First-principles data

| Formula | Space group | System | Theory | Average volume per atom [Å^3/atom] | lab value |
|---|---|---|---|---|---|
| rhombohedral CdIn | R-3m | - | PBE | 25.3 | - |
| tetragonal CdZn2P2 | P-42m | at p = 10 GPa | WC | 17.6 | - |
| WC-type TaC | - | - | PBEsol | 11.3 | TaC (Fm-3m): volume = 11.04 Å³/atom (diffraction) |
| rhombohedral ReSTe | R3m | - | PBE+D3(BJ) | 19.7 | ReSTe (F-43m): volume = 21.11 Å³/atom (296 K, diffraction) |
| monoclinic Cs3La3Si2I4 | Cc | ε_biax = +1% in the (001) plane | PBE | 46.6 | - |
| tetragonal SnCdO2 | P4mm | - | PBE+D3(BJ) | 16.8 | - |
| trigonal Al6P5As | P3m1 | ε_biax = +2% in the (0001) plane | CHGNet 0.3.0 (machine-learned potential) | 21.6 | - |
| anatase TiO2 | I4_1/amd | - | MACE-MPA-0 (machine-learned potential) | 11.8 | volume = 11.17 Å³/atom (diffraction) |
| Sr2InVS6 | Pmm2 | at 2 GPa | r²SCAN | 23.9 | - |
| monoclinic PtPdGeSi | P2_1/m | - | PBEsol | 15.4 | - |
| WMoNi2 | Pmm2 | -0.8% biaxial strain in the (100) plane | PBEsol | 12.7 | - |
| AuTe2I | Pmma | +3% biaxial strain in the (010) plane | MACE-MPA-0 (machine-learned potential) | 35.5 | unstrained AuTe2I (Pmma): volume = 30.24 Å³/atom (diffraction) |